Calculated properties

## CoCu (space group P3m1)
DFT-PBE results
density of states within about 0.4 eV of the Fermi level: 0.692 states/eV per atom
spin polarisation near the Fermi level: -50.70 %
largest spin moment on one atom: 1.647 μB
energy relative to the P63/mmc order: -81.50 meV/atom

## HgGaS2Cl (space group P2/m)
DFT-PBE results
energy of formation: -0.32 eV/atom

## BaCuOF (space group P4/nmm)
SevenNet-0 (machine-learned potential) results
energy of formation: -2.01 eV/atom

## Li$_2$CdSiSe$_4$ (space group I$\bar{4}$)
HSE06@PBE results
calculated smallest direct gap: 3.410 eV

## WGeSi (space group I4mm), uniaxially strained by -2.4% along [110]
PET-OMat-S (machine-learned potential) results
volume: 14.3 Å³/atom

## ScAl$_2$As$_3$ (space group P$\bar{6}$m2), keeping the ScAl$_2$P$_3$ lattice
DFT-r2SCAN results
calculated band gap: 0.00 eV

## Ba$_3$Cd$_2$As$_4$ (space group C2/m), +1% (100) biaxial strain
DFT-PBE results
energy relative to the unstrained cell: 1.467 meV/atom
mean in-plane stress, positive in tension: 0.794 GPa

## LuYbAl2O6 (space group P-3m1)
MACE-MPA-0 (machine-learned potential) results
lowest optical phonon at the zone centre (negative if imaginary): 66.51 cm⁻¹

## WMoN$_2$ (space group Pmm2), +1% (001) biaxial strain
PET-OMAD-S (machine-learned potential) results
energy relative to the unstrained cell: 3.604 meV/atom
mean in-plane stress, positive in tension: 5.936 GPa

## TiN (titanium nitride)
DFT-PBEsol results
lattice constant a: 4.206 Å
density: 5.523 g/cm³
mean distance to the nearest neighbour: 2.103 Å
experiment: a = 4.244 Å, density 5.4 g/cm³ (face-centred cubic, 298 K)

## FeSi (iron monosilicide) (space group P6$_3$/mmc), NiAs-type starting geometry
CHGNet 0.3.0 (machine-learned potential) results
energy relative to the P213 structure: 81.68 meV/atom

## In$_4$SbAs$_3$ (space group P$\bar{4}$3m)
DFT-PBE results
shear modulus (Hill average): 23.02 GPa
Young's modulus (Hill average): 58.97 GPa
elastic constant C11: 65.28 GPa
elastic constant C12: 34.69 GPa
elastic constant C44: 30.27 GPa

## vacancy-ordered double perovskite Rb$_2$SeBr$_6$
DFT-PBEsol results
bulk modulus: 14 GPa

## AuCuSn$_2$ (space group P$\bar{3}$m1), uniaxially strained by -1.5% along [1$\bar{1}$00]
PET-OMAD-S (machine-learned potential) results
volume: 20.2 Å³/atom

## ferroelectric LiTaO3 (space group R3c), +2.25% biaxial strain in the (0001) plane
r2SCAN0 results
calculated band gap: 6.27 eV
experiment: unstrained LiTaO3 (R3c): band gap 4.7 eV

## Ta$_3$CN$_2$ (space group Pmm2), -2.4% axial strain along [100] at fixed cross-section
PW91 results
density of states within about 0.4 eV of the Fermi level: 0.239 states/eV per atom

## 2H-silicon carbide (space group P6$_3$mc)
non-SCC DFTB (tight binding) results
volume: 10.6 Å³/atom
experiment: volume 10.34 Å³/atom (diffraction)

## wurtzite InAs (space group P63mc)
DFT-PBEsol results
mean distance to the nearest neighbour: 2.635 Å
lattice constant a: 4.297 Å
lattice constant c: 7.062 Å
mean distance from the In site to its 4 nearest neighbours: 2.637 Å
experiment: a = 4.274 Å (wurtzite)

## TiSiO$_4$ (titanium orthosilicate) (space group Pmma), +2.25% (001) biaxial strain, out-of-plane dimension fixed
rigid-ion Morse (force field) results
energy relative to the unstrained cell: 13.67 meV/atom
mean in-plane stress, positive in tension: 4.663 GPa

## Co$_2$PtAl$_2$ (space group I4/mmm)
SevenNet-l3i5 (machine-learned potential) results
elastic constant C44: 78.44 GPa
Poisson's ratio (Hill average): 0.359
longitudinal speed of sound in a polycrystal: 5.229 km/s
transverse speed of sound in a polycrystal: 2.449 km/s
elastic Debye temperature: 354.3 K

## WMo$_2$VSe$_8$ (space group P$\bar{6}$m2), +0.5% (0001) biaxial strain
PBE+D3(BJ) results
density of states within about 0.4 eV of the Fermi level: 0.169 states/eV per atom
spin polarisation near the Fermi level: -23.15 %
largest spin moment on one atom: 0.802 μB

## Hf$_3$Ag (space group Pm$\bar{3}$m)
DFT-PBEsol results
density of states within about 0.2 eV of the Fermi level: 1.408 states/eV per atom

## Cd$_2$SSe (space group P3m1)
PBE+D4 results
volume: 26.9 Å³/atom

## CoNiSi$_4$ (space group R$\bar{3}$m), uniaxially strained by +0.75% along [0001]
DFT-PBE results
density of states within about 0.2 eV of the Fermi level: 0.181 states/eV per atom

## Rb$_2$ScAgBr$_6$ (space group Fm$\bar{3}$m), +1.5% (111) biaxial strain
DFT-PBE results
lattice constant a: 11.11 Å
density: 3.893 g/cm³
mean distance to the nearest neighbour: 2.931 Å
shortest distance from Sc to its first shell of neighbours: 2.671 Å
longest distance from Sc to its first shell of neighbours: 2.671 Å
strain normal to the (111) plane: -1.581 %

## InAlN$_2$ (space group P3m1), uniaxially strained by -1.5% along [0001]
DFT-r2SCAN results
mean electron mass: 0.18 m_e

## AgInO$_2$ (silver indium oxide) (space group R$\bar{3}$m)
DFT (LDA) results
volume: 12.7 Å³/atom
experiment: volume 14.63 Å³/atom (diffraction)

## diamond-cubic Ge (space group Fd-3m)
MACE-MPA-0 (machine-learned potential) results
remark: without LO-TO splitting
top optical phonon: 274 cm-1
experiment: highest zone-centre phonon 300.7 cm⁻¹ (diamond, single crystal, 298 K, Raman scattering)

## Cu4GeSiO8 (space group I-4)
MACE-MPA-0 (machine-learned potential) results
elastic constant C44: 34.64 GPa
Poisson's ratio (Hill average): 0.407
longitudinal speed of sound in a polycrystal: 5.400 km/s
transverse speed of sound in a polycrystal: 2.133 km/s
elastic Debye temperature: 314.7 K

## PbZnSe$_2$ (space group P$\bar{6}$m2)
optB88-vdW results
volume: 32.3 Å³/atom

## Ti$_2$RuAl$_3$ (space group I$\bar{4}$m2), +2.4% (001) biaxial strain
DFT-PBEsol results
volume: 15.6 Å³/atom

## SnGeSiN$_4$ (space group Cm), -0.5% (001) biaxial strain
PBE0@PBE results
calculated band gap: 3.03 eV